Calculated properties

According to DFT (PBEsol), monoclinic ordered ZrGe$_{0.5}$Si$_{1.5}$ [#5] has an electronic DOS in a window of about ±0.2 eV centered on the Fermi energy of 0.328 states/eV per atom.

According to PET-OMat-S (machine-learned potential), a sheet of W2SeTe3 (remark: without LO-TO splitting) has a highest-frequency Γ mode without LO–TO splitting of 260 cm^-1.

According to DFT (LDA), low cristobalite (silica) has a V/N of 14.0 Å³ per atom. As measured, SiO2 (P41212) has a volume of 14.27 Å³/atom (diffraction).

According to DFT (PBE), rhombohedral In$_{5}$GaAlN$_{7}$ [#160] (-2.4% (0001) biaxial strain) has an out-of-plane strain normal to (0001) of 1.370 %.

At the DFT (r2SCAN) level, orthorhombic Ta$_{2}$CSi [#25] shows an electronic DOS in a window of about ±0.2 eV centered on the Fermi energy of 0.528 states/eV per atom and a Fermi velocity averaged over the Fermi surface of 3.263 10⁵ m/s.

According to PBE+D3(BJ), rhombohedral ordered In$_{0.5}$Ga$_{0.5}$As$_{0.5}$Sb$_{0.5}$ [#160] (-4.5% (0001) biaxial strain) has a V/N of 27.5 Å³ per atom.

At the rev-vdW-DF2 level, orthorhombic Al$_{3}$B$_{5}$N$_{8}$ [#25] shows a m$_{e}$* of 0.66 m_e.

According to SevenNet-l3i5 (machine-learned potential), rhombohedral PbTi$_{2}$SnO$_{6}$ [#155] has a V/N of 12.4 Å³ per atom.